First-principles data

crystal, symmetry, system, theory, remark, volume per atom [Å3/atom], measured
LaPtSb, "P6_3mc, No. 186", -, HSE06 hybrid DFT, -, 25, -
Zr2N, P42/mnm, -, r2SCAN meta-GGA, -, 16, -
Rh6GaSn, "Cmmm, No. 65", -, r2SCAN meta-GGA, -, 14, -
TeO2, "Fdd2, No. 43", "(001) biaxial strain, ε = +3%", DFT (PBEsol), -, 16, unstrained TeO2 (P41212): volume = 14.70 Å³/atom (diffraction)
Sc6Zn2HgAl3, "Cmmm, No. 65", -, PET-OMAD-S (machine-learned potential), -, 19, -
AlS, Fmm2, -, r²SCAN+rVV10, -, 22, -
CrB4, "Immm, No. 71", -, PET-OMat-S (machine-learned potential), -, 7, volume = 7.45 Å³/atom (diffraction)
Rb2AuLiSe2, "C2/m, No. 12", -, r2SCAN meta-GGA, -, 35, -
MgScHf2N, "P4/mmm, No. 123", -, HSE06 hybrid DFT, -, 18, -
CrSi2, "Fddd, No. 70", "(001) biaxial strain, ε = +3%", DFT (PBEsol), -, 12, unstrained CrSi2 (P6422): volume = 12.02 Å³/atom (diffraction)
ordered Mg0.75Zn0.25O, "Cmmm, No. 65", -, AM05, -, 10, -
L12 NiAu3, -, -, DFT (PBEsol), -, 15, -
TiNb3, "Immm, No. 71", -, r²SCAN+rVV10, -, 18, -
Nb, Fddd, at 3 GPa, MEAM (force field), doubtful: it relaxed to a cell whose proportions differ from the given one's by over 8%, 18, Nb (Im-3m) at ambient pressure: volume = 18.56 Å³/atom (diffraction)
FeB-type HfSi, Pnma, -, r²SCAN-L, -, 17, volume = 16.97 Å³/atom (diffraction)
Cd2CoSn, P63/mmc, -, r2SCAN meta-GGA, -, 19, -
MgAgInTe3, "Cm, No. 8", -, vdW-DF, -, 37, -
ordered HgS0.75Se0.25, "I4/mmm, No. 139", -, DFT (PBEsol), -, 21, -
W5Mo4, I4/mmm, -2% biaxial strain in the (100) plane, DFT (PBEsol), -, 15, -
Cu2CoI4, "I-42m, No. 121", -, DFT (PBEsol), -, 29, -
HfO2, "Pmn2_1, No. 31", -, PET-OMat-S+D3(BJ) (machine-learned potential), -, 11, HfO2 (P21/c): volume = 11.53 Å³/atom (diffraction)
Mo2N, "R-3m, No. 166", pressurized to 4 GPa, DFT (PBEsol), -, 12, Mo2N (I41/amd) at ambient pressure: volume = 11.76 Å³/atom (diffraction)
LiScRhSb, "F-43m, No. 216", -, r2SCAN meta-GGA, -, 16, -
HfTe2, "P6_3mc, No. 186", -, rev-vdW-DF2, -, 30, -